Computed values

IrNbS (space group Pmn21) / PBE / volume 18.4 Å³ per atom
HfSSe (space group P3m1) / PBE+D3(BJ) / volume 23.0 Å³ per atom
Sr2RuSnO6 (space group C2/m), +2% uniaxial strain along [001] / PBE / density of states within about 0.2 eV of the Fermi level 0.503 states/eV per atom / spin polarisation near the Fermi level -99.79 % / largest spin moment on one atom 1.397 μB / energy relative to the unstrained cell 3.078 meV/atom / uniaxial stress, positive in tension 3.921 GPa
TiSiO4 (titanium orthosilicate) (space group P2) / r2SCAN (remark: doubtful) / hole mass (harmonic mean over directions) 2.297 m_e
L10 PdFe (space group P4/mmm) / PBEsol / density 10.23 g/cm³ / mean distance to the nearest neighbour 2.644 Å / lattice constant a 2.665 Å / lattice constant c 3.709 Å / mean distance from the Fe site to its 12 nearest neighbours 2.651 Å [expt.: a = 2.73, c = 3.73 Å (L1_0, small primitive tetragonal cell)]
ErEuPd8B2 (space group P6/mmm) / PBE+U / formation energy -0.55 eV per atom
beta-NaS (space group P63/mmc), +3% biaxial strain in the (0001) plane / PBE+D3(BJ) / energy relative to the unstrained cell 8.177 meV/atom / mean in-plane stress, positive in tension 2.159 GPa
cubic lanthanum aluminium oxide / PBEsol (remark: doubtful) / hole mass (harmonic mean over directions) 0.901 m_e
GeO2 (space group C2/c) / PBE / density 3.486 g/cm³ / mean distance to the nearest neighbour 1.751 Å / lattice constant a 9.228 Å / lattice constant b 5.070 Å / lattice constant c 9.284 Å / β of the conventional cell 113.4 ° [expt.: GeO2 (phase not stated): density = 4.228 g/cm³ (298 K)]
NaYbSe2 (space group R-3m) / PBE / volume 25.2 Å³ per atom [expt.: volume = 24.67 Å³/atom (298 K, diffraction)]
MgCdZnO3 (space group P3m1), -1.5% uniaxial strain along [1-100] / PBE / lowest optical phonon at the zone centre (negative if imaginary) 92.53 cm⁻¹
NbMoC2 (space group Pmm2), -0.5% biaxial strain in the (001) plane / PBEsol / density of states within about 0.2 eV of the Fermi level 0.620 states/eV per atom / mean Fermi velocity 3.643 10⁵ m/s / energy relative to the unstrained cell 1.195 meV/atom / mean in-plane stress, positive in tension -3.490 GPa
2H-Si0.5Ge0.5, +1.2% biaxial strain in the (11-20) plane / LDA / energy relative to the unstrained cell 3.604 meV/atom / mean in-plane stress, positive in tension 2.225 GPa
SrSc2ZrO6 (space group Pmc21) / MACE-MPA-0 (machine-learned potential) (remark: without LO-TO splitting) / highest zone-center phonon frequency 649 cm⁻¹
rhombohedral double perovskite Ba2BiTaO6, -1% biaxial strain in the (0001) plane / PBEsol / mean electron effective mass 0.47 electron masses
ordered Hf0.5Ti0.5N (space group Pmmn), +0.75% biaxial strain in the (001) plane / PBEsol / computed band gap 0.00 eV
hexagonal cadmium(II) selenide, +1.5% biaxial strain in the (0001) plane, other dimensions held / HSE06 / computed smallest direct gap 1.570 eV [expt.: unstrained CdSe (hexagonal, P63mc): band gap = 1.74 eV]
ZnSiN2 (zinc silicon nitride) (space group R3m), -3% biaxial strain in the (0001) plane, other dimensions held / PBE / energy relative to the unstrained cell 27.65 meV/atom / mean in-plane stress, positive in tension -14.36 GPa
B3V3N8 (space group Pm) / LDA (remark: doubtful: it includes the strain energy of another functional's geometry) / formation energy -1.07 eV per atom
ordered Mg0.5Zn0.5O (space group R3m), +2% biaxial strain in the (10-10) plane, other dimensions held / PBE / energy relative to the unstrained cell 7.933 meV/atom / mean in-plane stress, positive in tension 5.225 GPa
MgS (space group F-43m) / PBEsol / energy relative to the rocksalt structure 78.26 meV/atom
InAl2P3 (space group Cmc21), -1.5% biaxial strain in the (001) plane / PBE / longest distance from Al to its first shell of neighbours 2.392 Å / strain normal to the (001) plane 0.752 %
IrCo7 (space group P-6m2) / PET-OMat-S (machine-learned potential) / shear modulus (Hill average) 101.7 GPa / Young's modulus (Hill average) 257.4 GPa / elastic constant C11 343.8 GPa / elastic constant C12 127.6 GPa / elastic constant C13 92.83 GPa / elastic constant C33 338.3 GPa
TiVRe (space group Imma) / PET-OMAD-S (machine-learned potential) / lowest optical phonon at the zone centre (negative if imaginary) 135.2 cm⁻¹